How well do first-principles methods describe C4H3BrO4 (P-1)?

Volume: calculated: r2SCAN+rVV10 11.42 Å³/atom | lab: 12.33 Å³/atom (299 K, diffraction)